Simulation summary

MgZr3 in Pmmn
functional: GGA-PBEsol
enthalpy of formation: 0.04 eV atom⁻¹

C4O6 in P21/c, at 4 gigapascals
functional: HISS
calculated direct gap Eg,dir: 5.942 eV

Y3AsBi2 in P-3m1
functional: HSE06
elastic stiffness constant C33: 106.8 GPa
elastic stiffness constant C44: 54.13 GPa
Poisson's ratio (Hill): 0.240
polycrystalline longitudinal elastic wave velocity vl: 4.052 km/s
transverse sound velocity vt of the polycrystalline aggregate: 2.371 km/s
elastic Debye temperature θD: 255.1 K

Hg7STe6 in R-3m
functional: r²SCAN
V/N: 27.2 A^3/atom

rhombohedral BTO, (10-10) biaxial strain, ε = +1%
functional: mBEEF
V/N: 13.4 A^3/atom
observed: unstrained BaTiO3 (R3m): volume = 12.83 Å³/atom (diffraction)

CaRh3SiGe in P-6m2
functional: r²SCAN
enthalpy of formation: -0.86 eV atom⁻¹

In2PbBr2I2 in C2/m, +0.8% biaxial strain in the (100) plane
functional: GGA-PBEsol
lowest optical phonon frequency at Γ (imaginary shown as negative): 26.67 1/cm
mean high-frequency relative permittivity: 7.249
n_avg (long-wavelength limit, mean over directions): 2.692

AgCd2AlSe4 in I-4, at 2 gigapascals
functional: GW (G0W0 from r²SCAN)
calculated energy gap: 1.91 eV

BaB2GeO6 in R-3, uniaxial strain ε = -0.75% along [0001]
functional: r²SCAN+D3(BJ)
ε(0): 9.6

GePb3C3Sn in R3m
functional: OFR2
density of states N(E) averaged over approximately EF ± 0.2 eV: 0.401 states/eV per atom

Cd4MnSe2Te3 in Imm2
functional: r²SCAN
remark: not the ground state
lattice parameter a: 4.500 Å
unit cell dimension b: 4.501 Å
lattice parameter c: 31.52 Å
mass density: 5.438 g/cm3
average nearest-neighbour interatomic distance: 2.725 Å

ZrZnAg in P4/nmm
functional: LDA
enthalpy of formation: -0.13 eV atom⁻¹